mBJ run on PbSn2SSe2 (space group P-3m1), neutral Sn vacancy, 24-atom cell finished: theoretical widest gap near the Fermi level = 0.261 eV, theoretical gap between filled and empty levels = 0.000 eV
DFT (r2SCAN) run on lonsdaleite (C) (space group P63/mmc) finished: lattice constant a = 2.503 Å, lattice constant c = 4.169 Å, density = 3.526 g/cm³, mean distance to the nearest neighbour = 1.537 Å, shortest distance between two atoms other than H = 1.537 Å; vs experiment: a = 2.518, c = 4.183 Å (polycrystal, XRD Rietveld refinement); C (pyrolytic carbon): density 2.21 g/cm³
DFT (r2SCAN) run on orthorhombic Zr2Ti2NbN5 (space group Immm), (010)-oriented surface, 4.4 Å film finished: work function = 2.6 eV
DFT (LDA) run on beta-tin, (110)-oriented surface, 6.3 Å film finished: surface energy = 0.8 J/m2; vs experiment: Sn (I41/amd): mean surface energy 0.685 J/m² (at the melting point)
DFT (LDA) run on CuPt-type In0.5Al0.5P, (11-20)-oriented surface, 6.0 Å film (remark: doubtful: it includes the strain energy of another functional's geometry) finished: surface energy = 1.0 J/m2
SevenNet-0 (machine-learned potential) run on orthorhombic HfZrSO3 (space group Amm2) finished: highest zone-centre vibration of the computed cell = 650.5 cm⁻¹
RPBE+SOC run on Ni6GeSi (space group P4/mmm), Al substituting for Ni (next to 8 Ni and 4 Si), 16.7% Al finished: density of states within about 0.4 eV of the Fermi level = 0.623 states/eV per atom
DFT (r2SCAN) run on orthorhombic ZrO2 (zirconia) (space group Pca21), (100)-oriented surface, 7.9 Å film finished: ionization energy = 7.6 eV
DFT (r2SCAN) run on bcc niobium finished: bulk modulus = 177 GPa; vs experiment: bulk modulus 170.2 GPa (300 K)
HSE06+D3(BJ) run on rhombohedral ordered AlSe0.5S0.5 (space group R3m), two-dimensional structure, 1 layer finished: ionization energy = 6.6 eV
r2SCAN+rVV10 run on Si6Ge5Sn (space group P3m1), P substituting for Si (site 4 of 6), 1 in 18 (remark: doubtful: it includes the strain energy of another functional's geometry) finished: substitution energy = 0.0 eV
DFT (PBE) run on monoclinic ordered Zr0.8Ti0.2C (space group C2/m) finished: density of states within about 0.2 eV of the Fermi level = 0.155 states/eV per atom
AM05 run on rhombohedral ordered HgS0.5Te0.5 (space group R3m), (11-20)-oriented surface, 4.4 Å film finished: ionization energy = 5.2 eV
DFT (PBEsol) run on orthorhombic CoB4 (cobalt tetraboride) (space group Pnnm), (010)-oriented surface, 8.0 Å film finished: density of states within about 0.2 eV of the Fermi level = 0.332 states/eV per atom
DFT (PBE) run on orthorhombic CoNiSi2 (space group Pmc21) finished: density of states within about 0.2 eV of the Fermi level = 0.330 states/eV per atom
DFT (LDA) run on monoclinic Sn9Se16Cl2 (space group C2/m), close pair finished: theoretical widest gap near the Fermi level = 0.410 eV, theoretical gap between filled and empty levels = 0.000 eV
DFT (PBE) run on cubic CdH2 (space group Fm-3m), (111)-oriented surface, 17.5 Å film (remark: doubtful: it includes the strain energy of another functional's geometry) finished: surface energy = -1.1 J/m2
HSE06@PBE run on In4TeSe2S (space group P3m1), neutral Te vacancy, 32-atom cell finished: theoretical widest gap near the Fermi level = 0.725 eV, theoretical gap between filled and empty levels = 0.725 eV
RPBE run on Al3AsSb2 (space group P-4m2), neutral Sb vacancy (site 3 of 3), 24-atom cell, from the pure elements (remark: doubtful: it includes the strain energy of another functional's geometry) finished: formation energy = 3.2 eV
DFT (PBEsol) run on tetragonal ordered Zn0.5Cd0.5Te (space group I-42d) finished: formation energy = -0.4 eV/atom
DFT (PBE) run on tetragonal SrHfO3 (space group I4/mcm) finished: volume = 14 Å³/atom
rSCAN run on SrPbZrTiO6 (space group Pmm2) (remark: doubtful: it includes the strain energy of another functional's geometry) finished: energy of mixing from Pb2ZrTiO6 and Sr2ZrTiO6 in the P4mm structure = 3.288 meV/atom
rVV10 run on orthorhombic palladium disulfide, two-dimensional structure, 2 layers finished: ionization energy = 5.4 eV
AM05 run on spinel LiTi2O4 finished: theoretical band gap = 0.0 eV
PBE0@PBE run on rhombohedral BiSb (bismuth antimonide) (space group R3m), (11-20)-oriented surface, 6.7 Å film finished: ionization energy = 5.0 eV
DFT (PBE) run on orthorhombic TiTaAl2 (space group Pmmm) (remark: doubtful: it includes the strain energy of another functional's geometry) finished: formation energy = -0.3 eV/atom
hybrid DFT (HSE06) run on orthorhombic ordered Sc0.75Al0.25N (space group Pmmm), neutral Sc antisite on the Al site (Sc_Al), under +0.75% of biaxial strain in the (100) plane ({110} on the underlying cubic axes), 32-atom cell finished: theoretical widest gap near the Fermi level = 1.208 eV, theoretical gap between filled and empty levels = 1.208 eV
DFT (PBE) run on Bi2Se3 (bismuth selenide), Cl-for-Se substitution (Cl_Se) (6-fold site) in a sheet, under +1% of biaxial strain in its plane, 8.33% Cl (remark: doubtful: the moment doesn't fit the electron count, so bands are partly filled on this k-mesh) finished: net spin moment of the cell = 0.554 μB, largest spin moment on one atom = 0.033 μB
MS2 run on α-cristobalite silica (space group P41212) finished: theoretical smallest direct gap = 5.974 eV; vs experiment: SiO2 (P42/mnm): optical gap 8.75 eV (single crystal, 290 K, optical absorption threshold)
DFT (PBE) run on hexagonal BaPtSb (space group P-6m2), (11-20)-oriented surface, 11.3 Å film (remark: doubtful: it includes the strain energy of another functional's geometry) finished: surface energy = 0.6 J/m2
PBE0 run on cubic CsRbMnF6 (space group F-43m), Fe-for-Mn substitution (Fe_Mn), 1 in 4 finished: theoretical gap between filled and empty levels = 4.425 eV, net spin moment of the cell = 11 μB, largest spin moment on one atom = 2.517 μB
DFT (LDA) run on rhombohedral ordered Zn0.5Cd0.5Ge0.5Si0.5O3 (space group R3) finished: formation energy = -2.1 eV/atom